{"formula": "trigonal InAl2AsBi2", "sg": "P3m1, No. 156", "xc": "DFT-PBEsol", "volume [A^3/atom]": 30.6}
{"formula": "orthorhombic MgVO3", "sg": "Cmcm, No. 63", "case": "-1% uniaxial strain along [001]", "xc": "AM05", "magnetization M [μB per atom]": 0.20}
{"formula": "SrCuSi3", "sg": "I4mm", "xc": "rSCAN", "volume [A^3/atom]": 17.9}
{"formula": "tetragonal Zn2SiO4", "sg": "I-42m, No. 121", "case": "at 3 GPa", "xc": "PET-OMat-S+D3(BJ) (machine-learned potential)", "κ_l,avg (300 K) [W/mK]": 16.87, "κ_ph(300 K) perpendicular to the c axis [W/mK]": 15.11, "lattice thermal conductivity parallel to c (300 K) [W/mK]": 20.39, "Tr(κ_L)/3 at 300 K with zero isotopic mass variance [W/mK]": 17.56}
{"formula": "Ag2Sb", "sg": "Fm-3m", "xc": "BEEF-vdW", "volume [A^3/atom]": 24.7}
{"formula": "Lu2SnSe", "sg": "R-3m", "case": "on the lattice of La2SnSe", "xc": "SCAN+rVV10", "DOS within ~0.2 eV of E_F [states/eV per atom]": 0.176, "mean carrier speed at the Fermi energy [10⁵ m/s]": 4.569}
{"formula": "monoclinic Tl2PdHgCl6", "sg": "C2/m, No. 12", "xc": "mBEEF", "remark": "doubtful: it includes the strain energy of another functional's geometry", "heat of formation [eV atom⁻¹]": -0.93}
{"formula": "triclinic In2AlGaSe4", "sg": "P1, No. 1", "case": "-0.8% biaxial strain in the (001) plane", "xc": "PET-MAD-S 1.6 (machine-learned potential)", "elastic strain energy [meV/atom]": 0.583, "mean biaxial stress (tension positive) [GPa]": -0.423}
{"formula": "cubic Ba2HfZrO6", "sg": "Fm-3m, No. 225", "case": "-1% biaxial strain in the (001) plane", "xc": "DFT-HSE06", "theoretical E_g (direct) [eV]": 4.910, "elastic strain energy [meV/atom]": 3.883, "mean biaxial stress (tension positive) [GPa]": -3.981}
{"formula": "hexagonal MgAlB4", "sg": "P6/mmm, No. 191", "xc": "MACE-MPA-0 (machine-learned potential)", "volume [A^3/atom]": 8.8}
{"formula": "monoclinic ReCr5", "sg": "P2/m, No. 10", "xc": "DFT-PBEsol", "remark": "doubtful: it relaxed to a cell whose proportions differ from the given one's by over 8%", "DOS within ~0.4 eV of E_F [states/eV per atom]": 0.939, "highest Γ-point phonon frequency of the simulation cell [cm⁻¹]": 332.7, "maximum site-projected spin moment [μ_B]": 0.512}
{"formula": "Pb3SnSe4", "sg": "R-3m", "xc": "DFT-HSE06", "volume [A^3/atom]": 28.8}
{"formula": "hexagonal InSn", "sg": "P63/mmc, No. 194", "xc": "DFT-r2SCAN", "DOS within ~0.2 eV of E_F [states/eV per atom]": 0.499}
{"formula": "trigonal In2GaP3", "sg": "P3m1, No. 156", "xc": "DFT-HSE06", "theoretical band gap E_g [eV]": 1.38}
{"formula": "hexagonal ZnS", "sg": "P63mc, No. 186", "case": "+1% biaxial strain in the (0001) plane", "xc": "DFT-r2SCAN", "volume [A^3/atom]": 19.8, "lab value": "unstrained ZnS (16-layer polytype, P63mc): volume = 19.78 Å³/atom (diffraction)"}
{"formula": "orthorhombic CoCu5", "sg": "Cmmm, No. 65", "xc": "DFT-PBEsol", "remark": "without LO-TO splitting", "highest phonon wavenumber at q = 0 (without LO–TO splitting) [cm⁻¹]": 269}